crystal	symmetry	case	functional	remark	result	observed
Pt3Rb2Se4	Fmmm	substitutional K impurity at the Rb site, on 1 of 8 sublattice sites	AM05	-	calculated widest gap near the Fermi level 1.069 eV; calculated gap between filled and empty levels 1.069 eV	-
GaIr2Ta(100)	I4/mmm, No. 139	film thickness 6.0 Å	rMS-RPBEl	doubtful: the cell isn't fully relaxed	density of states within about 0.2 eV of the Fermi level 0.881 states/eV per atom	-
HfInPd2	P4/mmm, No. 123	-	hybrid DFT (HSE06)	doubtful: it includes the strain energy of another functional's geometry	formation energy -0.81 eV per atom	-
AlV3W2(101)	P4/mmm, No. 123	film thickness 11.7 Å	r2SCAN+D3(BJ)	-	density of states within about 0.2 eV of the Fermi level 0.857 states/eV per atom	-
stannite copper zinc tin sulfide	-	Mn-on-Cu substitution (Mn_{Cu}), 25% Mn doping	hybrid DFT (HSE06)	doubtful: the moment doesn't fit the electron count, so bands are partly filled on this k-mesh	calculated widest gap near the Fermi level 0.641 eV; calculated gap between filled and empty levels 0.000 eV; net spin moment of the cell 4.75 μB; largest spin moment on one atom 4.415 μB	-
PtTi	Pnma, No. 62	-	EAM (force field)	doubtful: it relaxed to a cell whose proportions differ from the given one's by over 8%	volume 16.2 Å³ per atom	PtTi (Pm-3m): volume 16.26 Å³/atom (diffraction)
As4Co3La2Mn	P-4m2, No. 115	Ge-on-As substitution (Ge_{As}) (site 2 of 3), 1 of 16 replaced	DFT (r2SCAN)	not the ground state	net spin moment of the cell 21.35 μB	-
As3SSc8Te4	R-3m, No. 166	-	hybrid DFT (HSE06)	-	density of states within about 0.4 eV of the Fermi level 0.370 states/eV per atom	-